Calculated properties

| formula | symmetry | case | observed | method | remark | result |
|---|---|---|---|---|---|---|
| Nb4WAl | C2/m | - | - | revTPSS | - | density of states within about 0.4 eV of the Fermi energy 0.957 states/eV per atom |
| L21 TiRu₂Ge | - | (110) face, 10.6 Å thick layer | - | DFT (PBEsol) | - | specific surface energy 2.5 J/m^2 |
| BaIr2B2 | I4/mmm | - | a = 3.935 Å | r2SCAN meta-GGA | - | unit cell dimension a 3.943 Å; unit-cell parameter c 11.45 Å; density 10.13 g/cc; mean nearest-neighbour distance 2.391 Å; minimum atomic pair distance r_min 2.119 Å |
| FeNi₄Zn₃ | #123 | - | - | r2SCAN meta-GGA | - | ΔH_f -0.2 eV/atom |
| cubic CaSiO3 perovskite | Pm-3m | Mo substituting for Si, 1 in 8 | - | DFT (PBEsol) | - | net magnetic moment of the simulation cell (spin only) 2 μB |
| MgHfNi | P-62m | - | - | r2SCAN meta-GGA | - | density of states within about 0.4 eV of the Fermi energy 0.752 states/eV per atom |
| MnAl₃ | #139 | Pb_Al (site 1 of 2), 1-in-27 replacement | - | DFT (PBEsol) | doubtful: the average over energy may be far from the value at the Fermi level itself, and can even change the other way | density of states within about 0.4 eV of the Fermi energy 0.466 states/eV per atom; spin polarization ratio near the Fermi energy -2.34 % |
| Ta₂Nb₂Ru | #139 | (110) face, 6.8 Å thick layer | - | SevenNet-l3i5 (machine-learned potential) | - | specific surface energy 2.0 J/m^2 |
| Hf6Sb2As | P-62m | (10-10) surface, 6.5 Å film | - | HSE06 hybrid DFT | doubtful: it includes the strain energy of another functional's geometry | specific surface energy 1.4 J/m^2 |
| Mo₂CoNi | #139 | Bᵢ×, 32-atom supercell | - | HSE06 hybrid DFT | - | density of states within about 0.4 eV of the Fermi energy 0.517 states/eV per atom; spin polarization ratio near the Fermi energy 22.27 %; net magnetic moment of the simulation cell (spin only) 10.51 μB; largest atomic spin magnetic moment 1.784 μB |
| Y₂AuZn₇ | #21 | In_Zn (site 2 of 5), 1-in-21 replacement | - | r2SCAN meta-GGA | - | atomic volume change ΔΩ/Ω_0 1.379 % |
| 2H-niobium disulphide | - | W_Nb, 1-in-8 replacement | - | DFT-LDA | doubtful: the cells may differ in a second way, such as a distortion that only some of them made, so their differences needn't come from the stated change | density of states within about 0.4 eV of the Fermi energy 0.635 states/eV per atom |
| GaAl₂B₂N₅ | #44 | - | - | DFT (PBEsol) | - | ΔH_f -1.0 eV/atom |
| Li2BaSiSSe3 | Cm | - | - | DFT-LDA | - | hole effective mass (harmonic mean over directions) 0.679 m0 |
| InAu2Sb | P4/mmm | - | - | DFT (PBEsol) | without LO-TO splitting | highest optical phonon frequency at Γ 135 cm⁻¹ |
| In₄Ga₃AlSe₈ | #111 | Cd_In, 1-in-8 replacement | - | r2SCAN+rVV10 | - | density of states within about 0.4 eV of the Fermi energy 0.102 states/eV per atom |
| Ca₂LaSbO₆ | #14 | (001) face, 12.3 Å thick layer | - | r2SCAN+D4 | doubtful: the cells may differ in a second way, such as a distortion that only some of them made, so their differences needn't come from the stated change | CBM depth below vacuum 1.2 eV |
| TiZnIn₂ | #123 | - | - | r2SCAN meta-GGA | - | density of states within about 0.4 eV of the Fermi energy 0.355 states/eV per atom |
| MgCd3SeTe3 | P3m1 | neutral Cd vacancy (next to 1 Se and 3 Te), 32-atom cell | - | r2SCAN meta-GGA | - | mean outward relaxation of the nearest neighbours around the defect -0.190 Å; largest displacement magnitude among host-lattice atoms 0.193 Å |
| Hf₃P | #63 | (010) face, 15.4 Å thick layer | - | SOGGA | - | work function Φ 4.0 eV |
| LiMgCl₂Br | #11 | (001) face, 9.0 Å thick layer | - | HSE06 hybrid DFT | - | CBM depth below vacuum 2.7 eV |
| CsNaSe | #129 | Hg_Na, 1-in-8 replacement | - | r2SCAN meta-GGA | - | ΔE_sub 2.2 eV |
| IrNiRu₂Cu₂ | #12 | - | - | MACE-MPA-0 (machine-learned potential) | - | B_0 220 GPa |
| LaYCu2Si2 | P-3m1 | (11-20) surface, 6.2 Å film | - | AM05 | doubtful: the cells may differ in a second way, such as a distortion that only some of them made, so their differences needn't come from the stated change | work function Φ 3.4 eV |
| Ag₃GaBi₃S₈ | #166 | - | - | DFT-LDA | - | density of states within about 0.4 eV of the Fermi energy 0.286 states/eV per atom |
| MgLa₄Co | #216 | Ir_Co, 1-in-4 replacement | - | LAK | - | density of states within about 0.4 eV of the Fermi energy 0.945 states/eV per atom |
| InGaBP₃ | #8 | Hᵢ×, 36-atom supercell | - | r2SCAN meta-GGA | - | net magnetic moment of the simulation cell (spin only) 1 μB; largest atomic spin magnetic moment 0.291 μB |
| CaMg₄La₅ | #123 | (110) face, 5.6 Å thick layer | - | HSE06 hybrid DFT | - | work function Φ 3.2 eV |
| CdHg₃ZnTe₅ | #44 | (100) face, 4.5 Å thick layer | - | HSE06 hybrid DFT | - | mean nearest-neighbour distance 2.708 Å; film thickness measured between the outermost atomic centers 2.911 Å; minimum atomic pair distance r_min 2.583 Å |
| La3Pt2In3 | P-62m | - | - | SCAN+rVV10 | - | density of states within about 0.4 eV of the Fermi energy 0.586 states/eV per atom |
| KNa₂Au₃P₂ | #166 | - | - | SG4 | - | B_0 36 GPa |
| Y₃IrRhPtZn₃ | #143 | - | - | MS1 | - | density of states within about 0.4 eV of the Fermi energy 0.539 states/eV per atom |